First-principles data

At the HSE level, TiTaRu2 (space group #63) shows a calculated band gap of 0.00 eV. At the DFT-LDA level, TaAu (space group Cmme) shows a density of states within about 0.2 eV of the Fermi energy of 0.693 states/eV per atom and a Fermi-surface average of v_F of 4.849 10⁵ m/s. According to PET-MAD-S 1.6 (machine-learned potential), AgTl2GaF6 (space group #164) has an average volume per atom of 18.2 Å^3/atom. According to HSE, GaAl3P2Sb2 (space group #115) (+2% uniaxial strain along [001], other dimensions held) has a calculated band gap of 1.47 eV. At the HSE level, K2Li2TiS4 (space group C222) shows a calculated E_g (direct) of 3.437 eV and a hole conductivity effective mass (directional harmonic mean) of 1.064 m_0. At the r²SCAN level, ordered Mg0.5Zn0.5Te (space group #115) (1 + 1 superlattice) shows a crystallographic density D_x of 4.596 g/cm³, a mean distance to the closest neighbouring atom of 2.699 Å, a length of lattice vector a of 4.432 Å, a c of 6.343 Å, an average nearest-neighbor distance around Zn (CN = 4) of 2.671 Å and an average nearest-neighbor distance around Mg (CN = 4) of 2.781 Å. At the r2SCAN+D3(BJ) level, discandium trisulfide (space group #15) shows a calculated band gap of 1.28 eV. Experiment gives Sc2S3 (Fddd) a band gap of 2.53 eV (powder, diffuse reflection spectroscopy). At the r2SCAN+rVV10 level, Na2V2Br5Cl (space group #38) (remark: not the ground state) shows a conduction-band effective mass of 0.61 m_0. At the r2SCAN+rVV10 level, Sb2BiPTe2Se4 (space group #8) (remark: doubtful: it includes the strain energy of another functional's geometry) shows an E_mix (ref. SbBiTeSe2 and SbPTeSe2, both Cm) of -6.333 meV per atom. According to vdW-DF-cx, Ti4Nb4SeS3 (space group #107) (remark: doubtful: it includes the strain energy of another functional's geometry) has an E_f of -0.96 eV per atom. At the PET-OMat-S (machine-learned potential) level, InAl4N2As3 (space group #160) shows an E_f of -0.36 eV per atom. At the r²SCAN level, ZnTiO3 (space group P-1) (+1% biaxial strain in the (001) plane) shows an average volume per atom of 14.2 Å^3/atom. At the LMBJ level, MgHgS2 (space group R3m) shows a hole conductivity effective mass (directional harmonic mean) of 0.511 m_0. At the GGA-PBEsol level, AuAlO2 (space group #33) shows an E_f of -1.62 eV per atom. At the MACE-MPA-0 (machine-learned potential) level, V3Te (space group #221) shows an average volume per atom of 15.1 Å^3/atom. According to G0W0+BSE, SrGeSeO6 (space group P312) has an E_b (lowest direct exciton) of 1.524 eV, a first bright exciton energy E_X of 4.962 eV and a RI at 589 nm (incl. excitons) of 1.832. At the r²SCAN level, Nb4Ni (space group #12) (on the lattice of Nb4Pd) shows a calculated band gap of 0.00 eV. At the OFR2 level, BaTlSe6I (space group #187) (remark: doubtful) shows a density of states within about 0.2 eV of the Fermi energy of 0.278 states/eV per atom. At the GGA-PBEsol level, TmBi2O4Br (space group #123) (+1.5% biaxial strain in the (001) plane, other dimensions held) shows a mean distance to the closest neighbouring atom of 2.412 Å, a min. O–1NN distance of 2.243 Å and a first-shell O bond distance (max.) of 2.375 Å. According to GGA-PBEsol, ordered In0.625Al0.375Sb (space group #160) has an average volume per atom of 32.5 Å^3/atom. At the r2SCAN+D3(BJ) level, gallium monosulfide (space group #160) (+1.5% biaxial strain in the (0001) plane) shows an out-of-plane strain ε_⊥ for the (0001) orientation of -0.735 %. According to GGA-PBEsol, ordered Hg0.75Zn0.25S (space group #38) (at 2 GPa) has a lowest Γ-point phonon frequency excluding acoustic modes (imaginary reported as negative) of 13.01 cm⁻¹. According to r²SCAN, NaCaLaBr6 (space group #143) (-0.75% biaxial strain in the (11-20) plane) has an average volume per atom of 28.1 Å^3/atom. According to LDA+U, VH4O2BrCl (space group Cm) (remark: not the ground state; doubtful) has a conduction-band effective mass of 1.27 m_0.